DFT (PBEsol) run on NbSrNO2 [P4mm] (remark: without LO-TO splitting) finished: highest Γ-point phonon frequency = 778 cm-1
MACE-MPA-0 (machine-learned potential) run on Y2LaNO2 [P-3m1] (remark: without LO-TO splitting) finished: highest Γ-point phonon frequency = 439 cm-1
TASK run on tin silicide (SnSi11) [P-4m2] finished: orientationally averaged effective hole mass (harmonic average) = 0.213 m_e
SG4 run on strontium magnesium phosphide (SrMg5P4) [P-3m1] finished: conduction-band effective mass = 0.44 m_e
rev-vdW-DF2 run on palladium silicide (Pd2Si3) [P6_3/mmc] finished: atomic volume = 16 Å³/atom
DFT (PBEsol) run on ThCdK2Te3S [Pm] finished: orientationally averaged effective hole mass (harmonic average) = 0.617 m_e, Voigt–Reuss–Hill shear modulus = 11.58 GPa, E_Hill = 29.11 GPa, max. Γ phonon freq. (computed cell) = 357.2 cm-1, Hill-averaged Poisson ratio = 0.257, polycrystalline longitudinal sound velocity = 2.658 km s⁻¹
DD-r2SCANH run on K2MnCl4Br2 [I4/mmm], +2.4% biaxial strain in the (001) plane, other dimensions held finished: theoretical energy band gap = 2.2 eV
PET-MAD-S 1.6 (machine-learned potential) run on rock salt cesium fluoride [Fm-3m] finished: atomic volume = 27 Å³/atom [expt.: volume 27.11 Å³/atom (diffraction)]
HSE12+SOC run on Hf2TaV3N6 [R32] finished: average DOS within approximately ±0.4 eV of the Fermi level = 0.283 states/eV per atom
r2SCAN meta-GGA run on ordered Cs0.25Rb0.5K0.25H [P4/mmm], -4.5% biaxial strain in the (001) plane finished: lowest ω_opt(Γ) (< 0 if imaginary) = 14.54 cm-1
PET-OMat-S+D3(BJ) (machine-learned potential) run on Ca6SeS5 [P-62m] finished: atomic volume = 23 Å³/atom
SevenNet-0 (machine-learned potential) run on zirconium ruthenium cobalt silicide (ZrRuCoSi2) [I-4m2] finished: bulk modulus B_0 = 179 GPa